DFT results

| Formula | Space group | System | Functional | Remark | Result | expt. |
|---|---|---|---|---|---|---|
| Pd5GeSb | P4/mmm | (100) facet | DFT-r2SCAN | - | vacuum work function 4.48 eV | - |
| Cu2Mg(PO4)2 | P21/c | - | Slack's formula on r2SCAN+U's elastic constants | - | Slack-model lattice thermal conductivity κ_L at 300 K 3.79 W m-1 K-1 | - |
| LaAuAl3 | I4mm | - | DFT-r2SCAN | - | cell volume per atom 20.9 A^3/atom | - |
| Fe3Co4Al | P4/mmm | - | DFT-r2SCAN | - | total magnetic moment per atom 1.87 μ_B/atom | - |
| HgGa4As4Se | R3m | temperature: 300 | DFT-HSE06 | - | c-axis κ_l at T = 300 K obtained by solving the BTE at the HSE06 level 2.31 W m-1 K-1 | - |
| BaPdSb2 | Cmcm | - | DFT-r2SCAN | - | ρ 7.10 g/cc; formation energy with respect to competing phases -30 meV atom⁻¹; atomization energy per atom 3.71 eV atom⁻¹; D(E_F) 0.29 per eV per atom | - |
| La3InTe2 | Immm | temperature: 300, mass of: In, mass: 127.6 | Boltzmann equation in the hybrid HSE06, with In's mass set to 127.6 | without scattering by electrons; metallic, and in good metals electrons carry most of the heat; the lattice part leaves out scattering by electrons, so may be too high | orientationally averaged κ_ph at T = 300 K from the BTE with HSE06 force constants and an artificial mass for one element 13.79 W m-1 K-1; largest principal value of the HSE06 BTE lattice thermal conductivity tensor at 300 K after mass substitution on one element 19.18 W m-1 K-1; HSE06 Boltzmann-transport lattice thermal conductivity κ_l along the poorest-conducting direction at 300 K after mass substitution on one element 11.05 W m-1 K-1; κ_L,max/κ_L,min at 300 K (HSE06 phonon BTE, mass of one element altered) 1.74; average κ_L without isotope scattering at 300 K (HSE06 BTE, one element's mass modified) 13.96 W m-1 K-1; lattice thermal conductivity along the a axis at 300 K from the Boltzmann transport equation using HSE06, with the mass of one element altered 11.14 W m-1 K-1 | - |
| Ag2Cu2TiS4 | I-42m | - | r2SCAN+rVV10 | - | total magnetic moment per atom 0.00 μ_B/atom | - |
| GaSiS3 | P-31m | temperature: 300 | HSE06+D3 | - | largest eigenvalue of the κ_l tensor at 300 K (HSE06 + BTE) 5.17 W m-1 K-1; κ_L,avg (300 K, isotopically pure, BTE, HSE06) 4.31 W m-1 K-1; relative contribution of four-phonon processes to the scattering of heat-carrying modes at 300 K, from the Boltzmann transport equation with HSE06 6.3 %; phonon mean free path at 50% cumulative lattice thermal conductivity at 300 K (BTE, HSE06) 53.3 nm; a-axis lattice thermal conductivity at 300 K (BTE, HSE06) 5.17 W m-1 K-1; κ_ph,b (300 K, HSE06 BTE) 5.17 W m-1 K-1 | - |
| Ba2YCu3O7 | Pmmm | - | DFT-r2SCAN | - | bulk modulus B 126 GPa | bulk modulus 114.8 GPa (single crystal, high-pressure X-ray diffraction) |
| Ag4TeSe5 | P1 | - | DFT-r2SCAN | - | rigidity modulus 7 GPa; Young's modulus of elasticity 20 GPa | - |
| Sc2NiP | Amm2 | - | DFT-r2SCAN | - | total magnetic moment per atom 0.00 μ_B/atom | - |